DFT results

In the lab, C5H9ClI5N5O (P-1) shows a volume of 16.88 Å³/atom (293 K, diffraction). According to r2SCAN+rVV10, triclinic C5H9ClI5N5O (P-1) has an average volume per atom of 16.3 Å³/atom.
At the HSE06 level, tetragonal Rb2TeI2Br4 (I4/m) shows a calculated minimum direct band gap of 2.64 eV, a calculated electronic band gap E_g with SOC included of 2.09 eV and a calculated minimum direct band gap with spin-orbit coupling of 2.45 eV.
According to r2SCAN + spin-orbit coupling, monoclinic BaSn3S4 (Pm) has a spin-orbit-induced spin splitting in the valence band of 4 meV, a linear-in-k valence-band spin-splitting parameter of 0.22 eV Å and a SOC-induced conduction-band spin splitting of 54 meV.
At the r2SCAN+rVV10 level, tetragonal AgIn3As2S2 (P-4m2) shows a rate of change of the band gap with pressure of 45.5 meV/GPa, a calculated slope of E_g versus the natural logarithm of volume of -2.76 eV, a calculated dE_g^dir/d ln V of -2.76 eV and a bulk modulus under hydrostatic loading of 60.7 GPa.
According to r2SCAN, monoclinic Ta2NiSi2 (C2/m) has an ε′(633 nm) of 4.6 and an Im(ε) at 633 nm of 20.
At the r2SCAN level, orthorhombic YGe (Cmcm) shows an average volume per atom of 22.9 Å³/atom.
According to r2SCAN, cubic Sc2CoRu (Fm-3m) has an E_form of -0.43 eV per atom.
At the r2SCAN level, La5Zn5Ga2 (C2/m) shows a per-atom electron population of the occupied La(5d) states of 2.5, a DOS-weighted average of E − E_F over occupied La 5d states of -1.51 eV, a per-atom electron population of the occupied La(4f) states of 0.1, a DOS-weighted average of E − E_F over occupied La 4f states of -1.04 eV, a per-atom electron population of the occupied Zn(3d) states of 9.9 and a DOS-weighted average of E − E_F over occupied Zn 3d states of -7.20 eV.